First-principles data

## β-lithium orthotantalate, Se dopant on an O site (site 4 of 4), 1 in 16
HSE06 hybrid DFT results
computed widest DOS gap near the Fermi level E<sub>F</sub>: 3.778 eV
computed electronic gap between occupied and empty levels: 3.778 eV
experimental value: undoped Li3TaO4 (C2/c): smallest direct gap = 4.85 eV (diffuse reflectance)

## Nb1 S5 Se1 Sn2 (#1), In dopant on a Sn site (next to 6 S), 1 in 8
rVV10 results
density of states within about 0.4 eV of the Fermi energy: 0.232 states/eV per atom

## (001)-oriented Al1 Pt1 Sc1 surface (#62), 7.5 Å film
optPBE-vdW results
remark: doubtful: it includes the strain energy of another functional's geometry
surface formation energy: 1.65 J m⁻²

## Al1 As1 In2 P2 (#8), neutral In-on-Al antisite defect, 36-atom cell
HSE06 hybrid DFT results
computed widest DOS gap near the Fermi level E<sub>F</sub>: 1.657 eV
computed electronic gap between occupied and empty levels: 1.657 eV

## Pt3Al2 (P63/mmc), (0001) surface, 19.4 Å film
HSE12 results
density of states within about 0.2 eV of the Fermi energy: 0.211 states/eV per atom

## HfNb6Mo2, (001) film, about 9 Å thick (on the ordered crystal's own axes), with Ti for the outermost Nb
DFT-LDA results
computed energy gap: 0.00 eV

## P3 Sb1 Sn2 Sr4 (#8)
r2SCAN meta-GGA results
directionally averaged hole effective mass (harmonic mean): 0.292 m_e
formation energy referenced to the Cmc21 phases of Sr<sub>2</sub>SnSb<sub>2</sub> and Sr<sub>2</sub>SnP<sub>2</sub>: 13.27 meV atom⁻¹

## Hf6In2S (Fm-3m)
DFT (PBEsol) results
remark: doubtful: the gap is so narrow that the bands may be crossed or inverted
computed energy gap: 0.12 eV